Computed values

With GGA-PBEsol, we obtain for cubic RuNaBa2O6 [No. 225] a formation energy of -1.92 eV/atom.
In the lab, Co2MnGe (Fm-3m) shows a saturation moment per atom of 1.28 μB (L21, spontaneous magnetisation at 4.2 or 5 K). With AM05, we obtain for cubic Co2MnGe [No. 225] a net magnetization of 1.25 μB/atom.
Calculations on rhombohedral Ga3Al2P3Bi2 [No. 160] with GGA-PBEsol yield a formation energy of -0.09 eV/atom.
Calculations on InAl3As4 [P-4m2] with PET-OMAD-S (machine-learned potential) yield a wavenumber of the lowest-lying optical phonon at the Brillouin zone centre (negative if imaginary) of 52.58 cm-1.
Calculations on Ga2CS [P3m1] with GGA-PBE yield a unit-cell parameter c of 6.238 Å and a volumetric mass density of 4.511 g/cm³.
With GGA-PBE, we obtain for rhombohedral Hf5C2N3 [No. 166] (+2.4% biaxial strain in the (0001) plane, other dimensions held) a density of electronic states g(E) within roughly 0.2 eV on either side of the Fermi level of 0.236 states/eV per atom, a strain energy of 25.54 meV atom⁻¹ and an average in-plane normal stress (+ tensile, − compressive) of 13.54 GPa.
With GGA-PBEsol, we obtain for rhombohedral GaBAs2 [No. 160] (+1% biaxial strain in the (10-10) plane) a wavenumber of the lowest-lying optical phonon at the Brillouin zone centre (negative if imaginary) of 79.71 cm-1.
With GGA-PBEsol, we obtain for hexagonal NbTaN2 [No. 187] (-2.4% biaxial strain in the (0001) plane) a unit cell dimension a of 2.857 Å, a unit-cell parameter c of 5.782 Å, a volumetric mass density of 12.26 g/cm³, a ⟨dNN⟩ of 2.193 Å, a shortest bond length from Ta to its first coordination sphere of 2.192 Å and a longest Ta bond length in the first coordination shell of 2.192 Å.
With PET-OMAD-S (machine-learned potential), we obtain for beta-molybdenum disilicide a wavenumber of the lowest-lying optical phonon at the Brillouin zone centre (negative if imaginary) of 184.3 cm-1.
In experiments on WO3 (P21/c), the smallest direct gap is 3.5 eV (direct optical gap, photoelectrochemical). Calculations on hexagonal tungsten(VI) oxide [No. 191] with WC yield a calculated smallest direct gap of 1.290 eV.
With GGA-PBEsol, we obtain for rhombohedral BiScTi2O6 [No. 146] a volumetric mass density of 6.485 g/cm³, a ⟨dNN⟩ of 2.039 Å, a unit cell dimension a of 5.515 Å, a unit-cell parameter c of 13.00 Å and a mean distance d_avg of the 6 nearest atoms from the Ti site of 2.023 Å.
With GGA-PBEsol, we obtain for tetragonal MoCaSr2O6 [No. 87] an effective mass of electrons of 0.95 m₀.
With DFT-LDA, we obtain for tetragonal NbZrN2 [No. 123] (+1% biaxial strain in the (001) plane) a calculated VBM–CBM gap of 0.00 eV.
Calculations on tetragonal Ti3SrBa2O9 [No. 123] (-0.5% uniaxial strain along [001]) with r²SCAN yield an atomic volume of 12.4 Å³ per atom.
With LAK, we obtain for trigonal InBNAs [No. 156] (remark: doubtful: the cell's symmetry or starting geometry may have kept it from a lower structure) a density of electronic states g(E) within roughly 0.4 eV on either side of the Fermi level of 0.220 states/eV per atom.
With DFT-LDA, we obtain for rhombohedral Al2PAs [No. 160] (+0.5% biaxial strain in the (0001) plane) an atomic volume of 21.3 Å³ per atom.
With GGA-PBEsol, we obtain for PtPdNi2Ge4 [Pm] (-3.6% uniaxial strain along [010]) a longest Pt bond length in the first coordination shell of 2.957 Å and a mean transverse normal strain of 1.517 %.
Calculations on CrW2CN2 [Amm2] with PET-OMat-S (machine-learned potential) yield a bulk modulus B0 of 320 GPa.
Calculations on hexagonal RhRu3 [No. 187] (on the lattice of Ru3Co) with GGA-PBEsol (remark: doubtful) yield an out-of-plane (c-axis) ρλ product of 5.850 10⁻¹⁶ Ω m².
Calculations on Cr6RuCoN2 [P4/mmm] with RPBE yield a density of electronic states g(E) within roughly 0.2 eV on either side of the Fermi level of 1.284 states/eV per atom, a spin polarization ratio near the Fermi energy of 7.05 % and a maximum spin magnetic moment on a single atom of 1.143 μ_B.
When P (Cmce) is measured, a = 3.316, b = 10.484, c = 4.379 Å (orthorhombic black phosphorus (A17), Cmce setting, X-ray diffraction, on the paper's own axes) and the density is 2.7 g/cm³ (black, orthorhombic). Calculations on orthorhombic P (phosphorus) [No. 64] with PBE+D3(BJ) yield a unit cell dimension a of 3.327 Å, a b-axis lattice constant of 10.18 Å, a unit-cell parameter c of 4.164 Å, a volumetric mass density of 2.917 g/cm³, a ⟨dNN⟩ of 2.231 Å and a shortest bond length from P to its first coordination sphere of 2.231 Å.
With PET-OMat-S (machine-learned potential), we obtain for orthorhombic Pb3Si5 [No. 25] an atomic volume of 27.5 Å³ per atom.
With GGA-PBE, we obtain for tetragonal Ti2Zr3N5 [No. 139] a formation energy of -1.90 eV/atom.
With rev-vdW-DF2, we obtain for rhombohedral PbZn3O4 [No. 160] an atomic volume of 13.6 Å³ per atom.
With GGA-PBE, we obtain for orthorhombic AlCu5Fe2 [No. 55] a unit cell dimension a of 5.187 Å, a b-axis lattice constant of 10.38 Å and a unit-cell parameter c of 3.642 Å.
Calculations on HfPtSe4 [C2/m] (-1% biaxial strain in the (100) plane) with vdW-DF-C09 yield an atomic volume of 22.3 Å³ per atom.
Calculations on GeSi2N4 [Imma] (+1.6% biaxial strain in the (001) plane) with GGA-PBEsol yield a directional harmonic mean hole mass ⟨1/mh*⟩⁻¹ of 0.687 m₀, a strain energy of 7.000 meV atom⁻¹ and an average in-plane normal stress (+ tensile, − compressive) of 7.904 GPa.
With PET-OMat-S (machine-learned potential), we obtain for orthorhombic W2NbTaO8 [No. 35] (+2% biaxial strain in the (010) plane) (remark: doubtful: it relaxed to a cell whose proportions differ from the given one's by over 8%) a strain energy of 14.74 meV atom⁻¹ and an average in-plane normal stress (+ tensile, − compressive) of 8.969 GPa.
Experimentally, GaAs (F-43m) has a volume of 22.59 Å³/atom (diffraction). Calculations on wurtzite gallium arsenide [No. 186] with DFT-LDA yield an atomic volume of 22.5 Å³ per atom.
With r²SCAN, we obtain for Si2GeSn [Pm] (remark: doubtful: so small a gap may close between the k-points) a calculated VBM–CBM gap of 0.10 eV.
With SevenNet-l3i5 (machine-learned potential), we obtain for rhombohedral TiAl2BaO6 [No. 155] (remark: without LO-TO splitting) a highest Γ-point phonon frequency of 780 cm-1.
Calculations on tetragonal SnPbCs2I6 [No. 83] (-3.6% biaxial strain in the (001) plane, other dimensions held) with GGA-PBE yield an effective mass of electrons of 0.11 m₀.